Calculated properties

formula, space group, system, method, remark, result, lab value
BiNaRh, "I4/mmm, tetragonal", face: (0 0 1), r2SCAN+rVV10, -, share of the equilibrium shape on {001} 52 %, -
PdTi6Zn, "Pm-3, cubic", neutral missing zinc atom, r2SCAN+rVV10, -, change of the net moment by a vacancy 0.00 μB, -
Ca2Hf3O8, "C2/m, monoclinic", -, DD-r2SCANH with spin-orbit coupling, -, excess of the least direct gap over the band gap by DD-r2SCANH 0.14 eV, -
Fe7InS32Sc15Sr, "Cm, monoclinic", -, HSE06, -, calculated band gap 1.86 eV, -
B11 AgTi, "P4/nmm, tetragonal", -, r2SCAN, -, volume 17.1 Å³/atom, AgTi (P4/mmm): volume = 17.17 Å³/atom (diffraction)
ReV2, "I4/mmm, tetragonal", (101) surface, r2SCAN, -, surface energy 3.61 J/m2, -
YScO3, Pnma, -, G0W0 with the Bethe-Salpeter equation (from r2SCAN), -, calculated optical gap by G0W0 and the Bethe-Salpeter equation 6.38 eV; energy of the lowest direct exciton by G0W0 and the Bethe-Salpeter equation 6.42 eV; calculated binding energy of the exciton that the optical gap counts 0.74 eV, YScO3 (amorphous): band gap = 6.0 eV (film)
CoGa3, "Cmmm, orthorhombic", -, r2SCAN, -, density 7.15 g/cm³; energy above competing phases 34 meV/atom; cohesive energy 3.46 eV/atom; states at Fermi level 0.39 per eV per atom, -
BrC2Hf2SSc2, "P-6m2, hexagonal", -, "a learned potential, on a structure that the potential relaxed and DFT didn't", -, "volume by a learned potential, on a structure that it relaxed and DFT didn't 15.54 Å³ per atom; formation energy by a learned potential, on a structure that it relaxed and DFT didn't -1.357 eV per atom; energy above rivals by a learned potential, on a structure that it relaxed and DFT didn't 96 meV per atom", -
AlCa2NiO5, "Ima2, orthorhombic", -, r2SCAN, -, energy of formation -2.67 eV/atom, -
B4LiN4, "C2/m, monoclinic", -, HSE06, -, calculated least direct gap 4.02 eV, -
Sr3As8Te3, P21/m, -, r2SCAN+rVV10, -, volume 29.4 Å³/atom, -
O2Ru, "Pnma, orthorhombic", -, r2SCAN+rVV10, -, net moment 0.00 μB/atom, -
AgBi2Te4, "C2/m, monoclinic", -, r2SCAN, -, energy of formation -0.16 eV/atom, -
Al3Eu, "P63/mmc, hexagonal", (0001) surface, r2SCAN, -, work function 2.63 eV, -
CrF32Sr3Y8, "Pm, monoclinic", -, r2SCAN0, -, calculated band gap 5.42 eV, -
Hf3O6Ta, "Cmm2, orthorhombic", -, r2SCAN, -, volume 10.8 Å³/atom, -
ordered CdTe0.75Se0.25, "Pmm2, orthorhombic", -, a search for surface states (r2SCAN+rVV10), may differ on a face or cut of like energy, calculated reach of empty surface states into the gap 0.00 eV; calculated reach of filled surface states into the gap 0.00 eV; calculated part of the gap that surface states fill 0.00 eV, -
Ac2O7Th2, "Fd-3m, cubic", -, HSE06, -, calculated band gap 3.86 eV, -
Hg2Ru6Ta11, "I4/mmm, tetragonal", -, r2SCAN, -, net moment 0.00 μB/atom, -
FeScSi2, "Pbam, orthorhombic", -, r2SCAN, -, density 4.59 g/cm³; energy above competing phases 39 meV/atom; cohesive energy 5.07 eV/atom; states at Fermi level 0.45 per eV per atom, "FeScSi2 (Cmce): density = 4.52 g/cm³ (X-ray density, X-ray diffraction)"
O9Ta2Zn4, "P-3c1, trigonal", hydrogen interstitial, "derived from HSE06, and from the study of a defect (r2SCAN, against HSE06's band edges)", -, formation energy of H⁺ at hydrogen's donor level 1.64 eV, -
Ba9Sn4O17, I-4, -, HSE06, -, calculated least direct gap 3.94 eV, -
Mg3Mn2Ti5N10, Cm, -, r2SCAN, -, largest atomic moment 3.56 μB; magnetisation 0.00 T; size of the spin polarisation at Fermi level 0.00 %; lead of parallel spins over the best other order -8 meV per magnetic atom, -
Hf4N11ScTi4, "P-1, triclinic", -, r2SCAN, -, volume 11.4 Å³/atom, -
Co2ZrGe, P63/mmc, -, r2SCAN, -, density 8.07 g/cm³; energy above competing phases 129 meV/atom; cohesive energy 5.12 eV/atom; states at Fermi level 0.40 per eV per atom, -
O6Ra2TeZn, "P63mc, hexagonal", -, NEVPT2, -, energy of Ni²⁺'s ³T2 band 0.98 eV; energy of Ni²⁺'s ³T1(F) band 1.66 eV; energy of Ni²⁺'s ³T1(P) band 3.27 eV, -
pyrite-type CdO2, -, -, HSE06, -, calculated least direct gap 3.08 eV; calculated band gap with spin-orbit coupling 3.06 eV; density 6.38 g/cm³; energy above competing phases 177 meV/atom, -
B3Hf2NbRh2, "Cmcm, orthorhombic", -, PBEsol, -, shear modulus 107 GPa; Young's modulus 279 GPa, -
double perovskite Ba2O6SbY, -, -, r2SCAN, -, volume 15.0 Å³/atom, -
AuBiNb4Ta2, "Cmcm, orthorhombic", (010) surface, r2SCAN, -, adsorption energy of whole H2O in r2SCAN -0.20 eV, -
FInO, "P63mc, hexagonal", -, HSE06, -, calculated least direct gap 3.50 eV; calculated band gap with spin-orbit coupling 3.26 eV, -